Computed values

BEEF-vdW predicts that PdCs2H4(100) (space group P42/mnm) (film 9.2 angstroms in thickness) has an ionization potential of 4.30 eV.
PBEsol+SOC predicts that BiNiCe (space group F-43m) has a mean density of states in a window of roughly ±0.4 eV centred on E_F of 2.382 states/eV per atom, a max. atomic spin moment m_s of 0.669 Bohr magnetons and a magnitude of the largest atomic orbital magnetic moment of 0.617 Bohr magnetons.
GGA-PBEsol gives GaSi3Sn4Bi4 (space group Cm) a mean density of states in a window of roughly ±0.4 eV centred on E_F of 0.517 states/eV per atom and a highest Γ-point phonon frequency of the simulation cell of 210.2 cm⁻¹.
HSE gives Al4Co3Mn(110) (space group P4/mmm) (film 4.0 angstroms in thickness) a calculated band-gap energy of 0.00 eV.
MACE-MPA-0 (machine-learned potential) gives Ga3Al4B3P8As2 (space group Cm) a bulk modulus of 86 GPa.
vdW-DF3-opt1 predicts that Mo replacing Nb (Mo_Nb) (site 1 of 2) in WNb2ZrN4 (space group P3m1) (1/8 substitution) has a substitution energy E_sub of 1.79 eV.
r²SCAN predicts that WTi2ZrN2(010) (space group Amm2) (film 10.4 angstroms in thickness) has a mean density of states in a window of roughly ±0.2 eV centred on E_F of 0.672 states/eV per atom.
HISS gives Li2PtO3 (space group C2/m) a calculated band-gap energy of 4.69 eV. When it is measured, the band gap is 2.3 eV (UV-visible reflectance).
GGA-PBEsol predicts that a neutral In antisite on the Ga site (In_Ga) (site 2 of 3) in Ga5InSb6 (space group R3) (supercell of 24 atoms) has a calculated highest occupied to lowest unoccupied eigenvalue gap of 0.000 eV.
OFR2 predicts that AuIn3 (space group Fm-3m) has a cell volume per atom of 23.1 Å³ per atom.
r²SCAN predicts that FeCaO2Cl(100) (space group C2/m) (film 14.1 angstroms in thickness) (remark: not the ground state) has an average distance from each atom to its closest neighbor of 2.133 angstrom, a vertical distance between the film's topmost and bottommost nuclei of 13.73 angstrom and a minimum atomic pair distance r_min of 1.732 angstrom.
r²SCAN gives Cd replacing Ga (Cd_Ga) in ordered In0.5Ga0.5S (space group I4/mcm) (1/8 substitution) a cell parameter a of 7.800 angstrom, a c lattice constant of 6.006 angstrom, a mean dopant–neighbour distance over the 4 closest atoms of 2.516 angstrom and a volume change per atom of -0.663 %.